Computed values

crystal; space group; theory; volume [Å³/atom]; lab value
monoclinic Na2Co2MnO6; C2/m, monoclinic; r2SCAN+U; 10.2; -
trigonal Ho2O2(CN2); P-3m1, trigonal; r²SCAN; 13.6; -
monoclinic CuAu8Zn2; C2/m, monoclinic; r²SCAN; 16.4; -
UPuCl6; R-3; r2SCAN+U; 31.4; -
CaAu10In; Pmmm; r²SCAN; 20.6; -
C8H6Br2HgN4; P21/c; r2SCAN+rVV10; 12.8; volume 13.53 Å³/atom (296 K, diffraction)
monoclinic ordered Mg0.5Zn1.5Ag3; P2_1/m, monoclinic; r²SCAN; 16.4; -
trigonal Rb2NbF6; P-3m1, trigonal; r²SCAN; 16.8; volume 17.03 Å³/atom (293 K, diffraction)
LaCmS3; Pnma; r²SCAN; 24.1; -
HfZrTiRh; Imm2; r²SCAN; 18.4; -
tetragonal ordered Mg0.5Zn0.5Ru; P4mm, tetragonal; r²SCAN; 14.5; -
triclinic C3H14FInN2O6P2; P-1, triclinic; r2SCAN+rVV10; 8.8; volume 9.14 Å³/atom (293 K, diffraction)